DFT results

Compound & Symmetry & System & measured & Method & Remark & Cell volume per atom [A^3/atom] \\
\hline
Sn3S5Se & P3m1, trigonal & +1.5% strain applied along the [0001] axis & - & SevenNet-l3i5+D3(BJ) (machine-learned potential) & - & 23 \\
ordered Ta0.5Nb0.5As & Imm2, orthorhombic & biaxially strained by +2.4% in the (100) plane & - & LAK & - & 19 \\
InAu2Ca & Fm-3m, cubic & - & - & r2SCAN & - & 21 \\
ZrC & R-3m, rhombohedral & - & ZrC (Fm-3m): volume = 12.98 Å³/atom (298 K, diffraction) & PBEsol & - & 16 \\
GaNaSeTe & R3m, rhombohedral & - & - & rev-vdW-DF2 & - & 31 \\
ordered SnS1.5Se0.5 & Cm, monoclinic & biaxially strained by -0.75% in the (100) plane & - & r²SCAN+D3(BJ) & - & 24 \\
α-AuTi3 & - & - & volume = 17.83 Å³/atom (diffraction) & PBE & - & 17 \\
Fe2MnSi & R-3m, rhombohedral & biaxially strained by -3% in the (11-20) plane & unstrained Fe2MnSi (Fm-3m): volume = 10.92 Å³/atom (diffraction) & PBE & doubtful & 10 \\
ordered ScIn0.5Ga0.5O3 & P-6m2, hexagonal & - & - & MACE-MPA-0 (machine-learned potential) & - & 12 \\
ordered Ge0.25Si0.75 & R3m, rhombohedral & biaxially strained by +1.2% in the (0001) plane & - & PBEsol & - & 21 \\
Bi2Sb2SeTe5 & Cm & +3% uniaxial strain along [010] & - & PBE+D3(BJ) & - & 32 \\
Hf2CS2 & I4/mmm, tetragonal & - & - & LDA & - & 19 \\
Cu4SrAs2 & R-3m, rhombohedral & biaxially strained by -2% in the (0001) plane & unstrained Cu4SrAs2 (R-3m): volume = 17.08 Å³/atom (diffraction) & r2SCAN & - & 16 \\
NiMn10La2 & I4/mmm, tetragonal & - & - & PBE & - & 16 \\
ordered Cd0.5Zn0.5Se & R3m, rhombohedral & biaxially strained by +2% in the (0001) plane & - & PET-OMAD-S+D3(BJ) (machine-learned potential) & - & 25 \\
ordered Na0.5Li0.5YS2 & P1, triclinic & P1 atomic arrangement & - & r2SCAN & - & 21 \\
Al6Co & I4/mmm, tetragonal & - & - & PBE & - & 15 \\
Nb4CN3 & Pmm2, orthorhombic & P = 12 GPa & - & PBE & - & 11 \\
cubic PbCsI3 & - & - & PbCsI3 (Pnma): volume = 44.39 Å³/atom (293 K, diffraction) & PBE & - & 53 \\
ordered Zr0.25Hf0.75O2 & C2/m, monoclinic & P = 6 GPa & - & PBE & - & 13 \\
Cu2In2SeS3 & C2 & - & - & PBEsol & - & 22 \\
InY2N3 & Immm, orthorhombic & - & - & PBE & - & 14 \\
Li2GeO3 & Cmc21 & - & volume = 10.66 Å³/atom (diffraction) & PBE & - & 11 \\
murashkoite (FeP) & - & - & volume = 11.80 Å³/atom (diffraction) & LDA & - & 11 \\
ordered InP0.25As0.25Sb0.5 & P3m1, trigonal & biaxially strained by -1.5% in the (0001) plane & - & PBEsol & - & 30 \\
ReMoC2Se2 & P2/m, monoclinic & - & - & SevenNet-0 (machine-learned potential) & doubtful: it relaxed to a cell whose proportions differ from the given one's by over 8% & 16 \\
CdGeN2 & P3m1, trigonal & biaxially strained by +1% in the (0001) plane & - & LDA & - & 13 \\
AlTi2S4 & Fd-3m, cubic & P = 9 GPa & - & PET-OMat-S (machine-learned potential) & - & 17 \\
ordered Mg0.5Zn0.5S0.5Se0.5 & P3m1, trigonal & biaxially strained by +2.4% in the (0001) plane & - & MACE-MPA-0 (machine-learned potential) & - & 24 \\
AlB4N5 & R3m & -1% biaxial strain in the (10-10) plane & - & PET-MAD-S 1.6 (machine-learned potential) & - & 7 \\
NiPt2Co & Cm, monoclinic & -1% strain applied along the [100] axis & - & PBEsol & - & 13 \\
Cu3Au-type ZnPt3 & - & - & volume = 14.75 Å³/atom (diffraction) & rVV10 & - & 16 \\